{"compound": "orthorhombic PdPt2AgO6", "space_group": "No. 65", "system": "ε_biax = +2.4% in the (001) plane", "method": "PBEsol", "R at 589 nm [%]": 43.61, "refractive index at 589 nm": 3.725, "imaginary refractive index (589 nm)": 2.024, "refractive index at 193 nm": 1.573, "imaginary refractive index (193 nm)": 1.455}
{"compound": "cubic Mo4Cr3WMn4Ga4", "space_group": "No. 215", "method": "AM05", "magnetic moment [μ_B/atom]": 0.5}
{"compound": "monoclinic Co2Ni2AgAl5", "space_group": "No. 10", "method": "LAK", "computed E_g [eV]": 0.0}
{"compound": "tetragonal SrPbIn2Al2Te8", "space_group": "No. 89", "method": "OFR2", "remark": "doubtful", "effective mass of electrons [m_0]": 0.18}
{"compound": "scheelite-type BaWO4", "method": "r2SCAN", "volume [Å3/atom]": 17}
{"compound": "monoclinic AuNiO2", "space_group": "No. 15", "method": "PBEsol", "magnetic moment [μ_B/atom]": 0.2}
{"compound": "monoclinic C10H8N2S2", "space_group": "No. 14", "system": "at 2 gigapascals", "method": "GW (G₀W₀@r2SCAN)", "computed E_g^dir [eV]": 4.688}
{"compound": "orthorhombic Zr2CoNi3Ge3", "space_group": "No. 38", "system": "(001) plane strained biaxially by +2%, remaining dimensions unchanged", "method": "r2SCAN+SOC", "electronic density of states near the Fermi level (within about 0.2 eV) [states/eV per atom]": 0.671, "strain energy [meV per atom]": 14.05, "direction-averaged in-plane stress σ_ip (positive for tension) [GPa]": 7.587}
{"compound": "trigonal KTlZn2As2", "space_group": "No. 164", "method": "r2SCAN-L", "effective mass of electrons [m_0]": 0.07}
{"compound": "tetragonal BaMoO4", "space_group": "No. 141", "method": "PBEsol", "compression modulus [GPa]": 57, "experimental value": "BaMoO4 (scheelite, I41/a): bulk modulus = 56 GPa (high-pressure synchrotron powder X-ray diffraction)"}
{"compound": "orthorhombic W2IrPt", "space_group": "No. 47", "method": "MACE-MPA-0 (machine-learned potential)", "remark": "without LO-TO splitting", "highest phonon wavenumber at q = 0 (without LO–TO splitting) [cm⁻¹]": 164}
{"compound": "ZrMo2Se4Te2", "space_group": "P3m1", "method": "HSE06", "remark": "doubtful: it includes the strain energy of another functional's geometry", "formation energy per atom [eV/atom]": -0.6}
{"compound": "tetragonal YLuAu4O8", "space_group": "No. 82", "method": "PBEsol", "volume [Å3/atom]": 12}
{"compound": "monoclinic RbTaP2O8", "space_group": "No. 12", "system": "uniaxial strain ∥ [001]: +0.5%", "method": "r2SCAN", "volume [Å3/atom]": 16}
{"compound": "CoPt2In3", "space_group": "P-3m1", "method": "PET-OMat-S (machine-learned potential)", "remark": "doubtful: the cell is unstable against strain in DFT", "VRH shear modulus G [GPa]": 13.86, "E_VRH [GPa]": 39.93, "elastic tensor component C11 [GPa]": 160.8, "elastic tensor component C12 [GPa]": 102.8, "elastic tensor component C13 [GPa]": 85.74, "elastic tensor component C33 [GPa]": 141.0}
{"compound": "trigonal Co3Ni5Al4", "space_group": "No. 156", "method": "BEEF-vdW", "remark": "doubtful: it includes the strain energy of another functional's geometry", "formation energy per atom [eV/atom]": -0.4}
{"compound": "monoclinic Sn3S2Se", "space_group": "No. 15", "method": "r2SCAN", "VRH shear modulus G [GPa]": 28.68, "E_VRH [GPa]": 72.57, "Hill-averaged Poisson ratio": 0.265, "polycrystalline longitudinal elastic wave velocity v_l [km/s]": 4.065, "aggregate shear-wave velocity V_S [km/s]": 2.297, "θ_D from elastic constants [K]": 258.7}
{"compound": "YInIr2O7", "space_group": "Imma", "method": "r2SCAN+rVV10", "electronic density of states near the Fermi level (within about 0.4 eV) [states/eV per atom]": 0.421}
{"compound": "AgMnTiS4", "space_group": "Imma", "system": "-1.5% biaxial strain in the (001) plane", "method": "r2SCAN", "electronic density of states near the Fermi level (within about 0.4 eV) [states/eV per atom]": 0.206, "largest on-site spin moment [μB]": 3.791, "strain energy [meV per atom]": 1.944, "direction-averaged in-plane stress σ_ip (positive for tension) [GPa]": -1.147}
{"compound": "rhombohedral LuInSe2", "space_group": "No. 166", "method": "r2SCAN", "formation energy per atom [eV/atom]": -1.4}
{"compound": "trigonal B5AlP5As", "space_group": "No. 156", "method": "PET-OMat-S (machine-learned potential)", "volume [Å3/atom]": 13}
{"compound": "tetragonal NbCo3Al2", "space_group": "No. 123", "method": "PBEsol", "remark": "without LO-TO splitting", "highest phonon wavenumber at q = 0 (without LO–TO splitting) [cm⁻¹]": 385}
{"compound": "rhombohedral SnS2", "space_group": "No. 166", "system": "at 4 gigapascals", "method": "r2SCAN+D3(BJ)", "volume change [%]": -9.123}
{"compound": "orthorhombic ZnPb3O4", "space_group": "No. 38", "method": "r2SCAN", "remark": "doubtful: two programs disagree under PBEsol", "volume [Å3/atom]": 19}